Computed values

In experiments on GeTe (amorphous), the optical gap is 0.7 eV (amorphous). When trigonal GeTe (P3m1) is calculated with optB86b-vdW, the calculated electronic band gap is 0.00 eV.
We ran HISS on hexagonal IrAl6Si2 (P-62m) and found that its calculated electronic band gap is 0.00 eV.
We ran DFT-PBEsol on orthorhombic TiNbSi4 (F222) and found that its calculated electronic band gap is 0.00 eV.
We ran HSEsol on rhombohedral Ca2SbI (R-3m) and found that its calculated electronic band gap is 1.67 eV.
When tetragonal BaPdGe3 (I4mm) is calculated with hybrid DFT (HSE06), the calculated electronic band gap is 0.00 eV.
When rhombohedral ordered In0.6Al0.4As (R3m) (ε_[0001] = +4.5%, uniaxial) is calculated with evGW0@r2SCAN, the calculated electronic band gap is 0.63 eV.
When monoclinic CuAlSTe (Cc) (+3% biaxial strain in (001), no Poisson relaxation) is calculated with DFT (r2SCAN), the calculated electronic band gap is 1.51 eV.
We ran BEEF-vdW on tetragonal Hf2WPd (P4/mmm) and found that its calculated electronic band gap is 0.00 eV.
Experiment gives In0.8Ga0.2As (alloy, zinc blende, F-43m) a band gap of 0.51 eV (film, 300 K, photoluminescence). We ran r2SCAN+SOC on tetragonal ordered In0.8Ga0.2As (I-4) (remark: doubtful: the gap is so narrow that the bands may be crossed or inverted) and found that its calculated electronic band gap is 0.11 eV.
We ran RS-DDH on monoclinic AgGaSTe (Cc) and found that its calculated electronic band gap is 1.44 eV.
We ran mBJ on orthorhombic FeB2 (Pnma) and found that its calculated electronic band gap is 0.52 eV.
We ran evGW@r2SCAN on ScSb3S6 (R-3) and found that its calculated electronic band gap is 2.89 eV.
As measured, ZrS2 (phase not stated) has a band gap of 1.68 eV (single crystal, 298 K, indirect, E perpendicular to c, optical transmission). When orthorhombic ZrS2 (Pca21) is calculated with SCAN, the calculated electronic band gap is 1.29 eV.
When BeCu2PbSe4 (I-42m) is calculated with r2SCAN+SOC, the calculated electronic band gap is 0.00 eV.
We ran r2SCAN+D3(BJ)-ATM on trigonal InGa7Se6S2 (P3m1) (ε_[11-20] = -2%, uniaxial) and found that its calculated electronic band gap is 1.58 eV.
When Ga6P2As3Sb (Pmm2) is calculated with hybrid DFT (HSE06), the calculated electronic band gap is 1.18 eV.